Simulation summary

DFT-LDA predicts that β-Ge3N4 (P6_3/m) (-1% (10-10) biaxial strain) has a calculated minimum direct band gap of 2.306 eV.
HSE06 hybrid DFT gives MgCdZn4Se6 (Pmm2) a calculated minimum direct band gap of 2.290 eV.
HSE06 hybrid DFT gives ZnIn3AsTe4 (P1) a calculated minimum direct band gap of 1.463 eV.
DD-r2SCANH gives ZrSn2S3Se3 (P3m1) (-1% (0001) biaxial strain) a calculated minimum direct band gap of 1.783 eV.
DD-RSH-CAM gives Pb2O3 (P21/c) (+3% uniaxial strain along [100], other dimensions held) a calculated minimum direct band gap of 2.558 eV.
PBE0 gives La3NOS2 (C2/m) (+2.25% [100]/[010] shear strain) a calculated minimum direct band gap of 3.648 eV.
DSH predicts that ZnSiN2 (R-3m) (ε = +1% along [11-20], all other strain components zero) has a calculated minimum direct band gap of 4.583 eV.
r2SCAN-L predicts that CdSnO3 (P2_1/m) has a calculated minimum direct band gap of 1.000 eV. Experimentally, CdSnO3 (Pnma) has a band gap of 3.0 eV (powder).
HSE06 hybrid DFT predicts that Ru3WO8 (Immm) (remark: doubtful) has a calculated minimum direct band gap of 0.883 eV.
BLYP predicts that Ba2ZnF6 (P-3m1) (+1.5% uniaxial strain along [0001]) has a calculated minimum direct band gap of 6.009 eV.
MS2 gives BaCu2Te2 (P-3m1) a calculated minimum direct band gap of 0.803 eV.
HISS+SOC predicts that chalcopyrite AgAlTe2 (+1.6% (110) biaxial strain) has a calculated minimum direct band gap of 2.145 eV. When unstrained AgAlTe2 (I-42d) is measured, the band gap is 2.3 eV.
r2SCAN+D3(BJ)-ATM gives RbLi2YCl6 (R-3) (at 6 GPa) a calculated minimum direct band gap of 5.957 eV.
HISS gives PbCdBr2I2 (C2/m) a calculated minimum direct band gap of 4.012 eV.
DFT (PBEsol) gives Cs2CaGeCl6 (Fm-3m) a calculated minimum direct band gap of 3.630 eV.
PBEsol+D3+SOC gives Cs2AuAs (Cmcm) a calculated minimum direct band gap of 0.872 eV.
DFT (PBEsol) gives K2SrMgP2 (P-4m2) (in the unit cell of K2CaMgP2) a calculated minimum direct band gap of 1.565 eV.
DFT-LDA predicts that Mg2Cd4S3Se3 (P3m1) (+2% (0001) biaxial strain) (remark: doubtful: the cell may not be fully relaxed) has a calculated minimum direct band gap of 0.948 eV.
B3PW91 gives Al2CO (R-3m) a calculated minimum direct band gap of 2.188 eV.
HSE06 hybrid DFT gives RaHfO3 (Pm-3m) a calculated minimum direct band gap of 5.249 eV.
HSE06 hybrid DFT gives PbMgSe2 (R3m) a calculated minimum direct band gap of 2.531 eV.
B3PW91 gives YHBr2 (P6_3/mmc) (+1.2% (0001) biaxial strain) a calculated minimum direct band gap of 4.928 eV.
B3PW91 predicts that GaBNAs (P-6m2) (-1% (0001) biaxial strain) has a calculated minimum direct band gap of 1.058 eV.
HSE12s predicts that ZnSnAs2 (P-4m2) has a calculated minimum direct band gap of 0.521 eV and an energy difference ΔE with respect to the I-42d phase of 5.90 meV atom⁻¹. When ZnSnAs2 (I-42d) is measured, the band gap is 0.7 eV (polycrystal, thermal gap from Arrhenius slope of high-temperature conductivity).